compound  space group  case  functional  remark  result  measured
tetragonal LiInO2  -  -2% [001] uniaxial strain  PBEsol  -  E_strain 0.862 meV per atom; uniaxial stress (tension positive) -1.296 GPa  -
beta-SnSe  Cmcm  +0.8% biaxial strain in the (010) plane  rev-vdW-DF2  doubtful  calculated min. direct gap 0.560 eV  unstrained SnSe (orthorhombic (GeS-type, Pnma)): smallest direct gap 1.07 eV (single crystal, 20 K, photoreflectance)
Ta5Cr5N12  P321  -  HSE06  -  calculated energy band gap 0.00 eV  -
BeBrCl  Ima2  -1% [001] uniaxial strain  GLLB-SC  doubtful  hole conductivity effective mass (directional harmonic mean) 4.133 mₑ  -
HT-LiCoO2  -  (11-20) biaxial strain, ε = -1%  BLYP  without LO-TO splitting  highest-frequency Γ mode without LO–TO splitting 566 cm^-1  unstrained LiCoO2 (rhombohedral layered, R-3m): highest zone-centre phonon 595 cm⁻¹ (Raman spectroscopy)
Hf3Mo2CrN6  P3m1  +1% [11-20] uniaxial strain  PBEsol  not the ground state  cell parameter a 2.961 Å; c 16.67 Å; D_calc 11.26 g/cc; ⟨d_NN⟩ 2.181 Å; minimum distance from Hf to its nearest neighbors 2.212 Å; maximum first-shell Hf–neighbour separation r_max 2.272 Å  -
RhPt  R-3m  shear strain of +1.12% between the [0001] and [11-20] directions  RPBE  -  DOS near E_F (about ±0.2 eV) 1.871 states/eV per atom; mean Fermi speed 3.932 10⁵ m/s; E_strain 0.626 meV per atom; shear stress τ 1.133 GPa  -
CuPt-ordered InAlP2  R3m  -  PBE+D3  -  E_form -0.42 eV/atom  -